crystal; space group; system; functional; remark; result; measured
RhPd2; P-3m1; -; GGA-PBEsol; -; calculated electronic band gap 0.00 eV; -
ZrPbGeSiO8; I-4; -; MACE-MPA-0+D3(BJ) (machine-learned potential); -; mean atomic volume 10.8 Å^3/atom; -
TaGe2; P6_222; (0001) face, film thickness 6.7 Å; GGA-PBE; -; work function Φ 4.28 eV; -
TaNb2BiO10; Amm2; molybdenum atom occupying a niobium lattice site (site 1 of 2), substitution level 1/4; GGA-PBE; -; "calculated largest energy gap near the Fermi level 0.712 eV; calculated energy gap between occupied and unoccupied states 0.021 eV"; -
Ca2NI; R-3m; -; GGA-PBEsol; -; "cell length a 3.761 angstrom; cell length c 21.64 angstrom; crystal density 4.154 g/cm3; ⟨d_NN⟩ 2.670 angstrom; closest atom–atom distance 2.477 angstrom"; a = 3.809, c = 21.795 Å
NaH; Fm-3m; (001) surface, 16.8 Å film; GGA-PBE; -; electron affinity 0.84 eV; -
ordered LiTa0.5Nb0.5O3; R3; zirconium atom occupying a tantalum lattice site, substitution level 1/4; GGA-PBEsol; -; "calculated largest energy gap near the Fermi level 3.392 eV; calculated energy gap between occupied and unoccupied states 0.000 eV"; -
ordered GaAs0.5Sb0.5; P3m1; phosphorus atom occupying an arsenic lattice site (site 3 of 3), substitution level 1/9; RPBE; doubtful: it includes the strain energy of another functional's geometry; energy of substitution 0.08 eV; -
K5SrCaP3; I-4m2; -; MACE-MPA-0+D3(BJ) (machine-learned potential); -; formation energy -0.55 eV atom⁻¹; -
rutile SnO2; P4_2/mnm; neutral oxygen monovacancy, Sn-rich limit, 24-atom supercell; r²SCAN; doubtful: it includes the strain energy of another functional's geometry; energy of formation 1.80 eV; -
TiTaCN; R3m; (11-20) face, film thickness 4.6 Å; GGA-PBEsol; -; γ_surf 3.38 J/m²; -
Ga2AlAs3; Pm; -; PET-OMat-S (machine-learned potential); -; bulk modulus B 62 GPa; -